{"formula": "Cs2CeCl6", "sg": "P-3m1", "xc": "DD-r²SCANH with spin-orbit coupling", "lowest direct band-to-band transition energy minus band gap in DD-r2SCANH [eV]": 0.04}
{"formula": "NaNbO₃ (sodium niobate)", "sg": "P1̄", "xc": "r²SCAN", "cell volume per atom [Å^3/atom]": 13.5, "measured": "NaNbO3 (Pbcm): volume 11.88 Å³/atom (diffraction)"}
{"formula": "Na₁₁Te₄F₃", "sg": "I4̄m2", "xc": "r²SCAN", "ΔEf [eV per atom]": -1.71}
{"formula": "RhPS", "sg": "Pca2₁", "xc": "a calculation of effective masses (r²SCAN on HSE06's structure, without spin-orbit coupling)", "average hole effective mass (r2SCAN) [m0]": 0.62, "electron density-of-states effective mass [m0]": 1.83, "electron effective mass in the lightest direction [m0]": 0.51, "largest principal value of the conduction-band effective mass tensor [m0]": 1.25, "energy separation to the next conduction band at the CBM [eV]": 0.40, "hole density-of-states effective mass [m0]": 2.56}